DFT results

HfMoO5 in C2, at 8 GPa / PBE0@PBE / theoretical band gap 4.51 eV
RuTiCl6, sheet / DFT (PBEsol) / mean distance to the nearest neighbour 2.355 Å / height between the outermost atoms 2.806 Å / lattice constant a 5.686 Å / mean distance from the Ti site to its 6 nearest neighbours 2.360 Å
Si4GeC3 in P-43m, -3% biaxial strain in the (001) plane, other dimensions held / PET-MAD-S 1.6 (machine-learned potential) / energy relative to the unstrained cell 30.08 meV/atom / mean in-plane stress, positive in tension -13.66 GPa
IrNb in P4/mmm / PET-OMat-S (machine-learned potential) / volume 16.2 Å³/atom [experiment: volume 15.68 Å³/atom (diffraction)]
LiNbO3-type manganese metastannate / SevenNet-l3i5 (machine-learned potential) / bulk modulus 152 GPa [experiment: MnSnO3 (perovskite, Pnma): bulk modulus 196 GPa (powder, isothermal, high-pressure phase, extrapolated to zero pressure, K' assumed 4, diamond anvil cell XRD)]
Hg2 S3 Zn1 in I-4m2 / PET-OMat-S+D3(BJ) (machine-learned potential) (remark: without LO-TO splitting) / highest zone-center phonon 286 cm-1
Li2 N1 Pb1 Sb1 in P4/mmm / WC / density of states within about 0.2 eV of the Fermi level 0.654 states/eV per atom
sulvanite-type copper tantalum selenide in P-43m, uniaxial strain ∥ [111]: +2.4%, transverse dimensions constant / r2SCAN+D3(BJ) / hole mass (harmonic mean over directions) 0.663 m_e / energy relative to the unstrained cell 2.672 meV/atom / uniaxial stress, positive in tension 1.585 GPa
Hf1 Ni4 Sn1 in F-43m / DFT (PBEsol) / density of states within about 0.2 eV of the Fermi level 0.838 states/eV per atom
diantimony trioxide (Sb2O3) in Fd-3m / r2SCAN+D3(BJ) / formation energy -1.49 eV/atom [experiment: formation enthalpy -336.8 kcal/mol for Sb4O6 (senarmontite, cubic, 298 K)]
rutile germanium oxide, biaxial ε∥ = +3%, (001) plane / HSE06@PBE / theoretical smallest direct gap 2.782 eV [experiment: unstrained GeO2 (rutile, P42/mnm): band gap 4.68 eV (10 K, optical absorption)]
BaHfInGe2 in Cmmm / DFT (PBE) / volume 25.6 Å³/atom
Ba2ZrSnO6 in P4/mmm, +2.4% biaxial strain in the (001) plane / DFT (r2SCAN) (remark: doubtful) / hole mass (harmonic mean over directions) 1.290 m_e
Al1 As3 Ga1 In1 in P3m1 / GFN1-xTB (tight binding) / elastic constant C44 14.96 GPa
CoCu in Cmmm / MACE-MPA-0 (machine-learned potential) (remark: without LO-TO splitting) / highest zone-center phonon 249 cm-1
ordered InTe0.5Se0.5 in R3m, biaxial ε∥ = -1.5%, (0001) plane / PBE+D3(BJ) / energy relative to the unstrained cell 3.146 meV/atom / mean in-plane stress, positive in tension -1.049 GPa
Ba1 Li1 P1 in P-62m, (0001)-plane biaxial strain: +2.4%, cell clamped out of plane / hybrid DFT (HSE06) / theoretical smallest direct gap 1.425 eV
Ge1 Ta1 in F-43m / DFT (PBE) (remark: without LO-TO splitting) / highest zone-center phonon 234 cm-1
N8 Si5 Zr1 in R-3m / DFT (PBE) / hole mass (harmonic mean over directions) 0.618 m_e
O6 Pb1 Sr1 Ti2 in Amm2 / DFT (PBE) / volume 12.7 Å³/atom
B2 MgLi / DFT (r2SCAN) / volume 19.9 Å³/atom
lead zirconate titanate 50/50 (Pb2ZrTiO6) in R3m / rSCAN (remark: doubtful: it includes the strain energy of another functional's geometry) / formation energy -2.69 eV/atom
Al1 Ca2 Nb1 O6 in P4/mmm / DFT (PBE) / shear modulus (Hill average) 97.60 GPa / Young's modulus (Hill average) 246.1 GPa / elastic constant C11 354.0 GPa / elastic constant C12 89.66 GPa / elastic constant C13 94.07 GPa
Be1 Ni1 in Pm-3m, (001)-plane biaxial strain: +1.6%, cell clamped out of plane / DFT (PBE) / density of states within about 0.2 eV of the Fermi level 0.497 states/eV per atom / mean Fermi velocity 4.502 10⁵ m/s / energy relative to the unstrained cell 5.185 meV/atom / mean in-plane stress, positive in tension 5.790 GPa
Ca2AsCl in P3m1, +3% biaxial strain in the (0001) plane / DFT (PBEsol) / lowest optical phonon at the zone centre (negative if imaginary) 86.56 cm⁻¹ / mean electronic relative permittivity 5.093
Mo2 O3 S3 in Cmm2 / PBE+D3(BJ) / lattice constant a 7.064 Å / lattice constant b 9.062 Å / lattice constant c 5.506 Å / density 3.167 g/cm³ / mean distance to the nearest neighbour 1.978 Å
In3 S1 Se2 in Cm, biaxial ε∥ = +1%, (100) plane / PBE+D3(BJ) / longest distance from In to its first shell of neighbours 2.805 Å / strain normal to the (100) plane -0.593 %
Mg1 S3 Se3 Zn5 in P3m1 / DFT (PBE) / volume 22.3 Å³/atom
B3 Cr5 in I4/mcm, -3.6% axial strain in the [001] direction / PW91 / density of states within about 0.4 eV of the Fermi level 0.762 states/eV per atom
cobalt monogermanide (CoGe) in P63/mmc / DFT-LDA / density 8.515 g/cm³ / mean distance to the nearest neighbour 2.348 Å / lattice constant a 3.440 Å / lattice constant c 5.007 Å / shortest distance from Co to another atom 2.348 Å [experiment: CoGe (Ni3Sn4 type, C2/m): density 8.24 g/cm³ (pycnometric)]
B1 Ga1 In1 Sb3 in P3m1 / DFT (PBEsol) / volume 26.7 Å³/atom
Cd1 Mg2 O6 Zn3 in Cm, +1.5% axial strain in the [010] direction / vdW-DF-cx / theoretical band gap 1.31 eV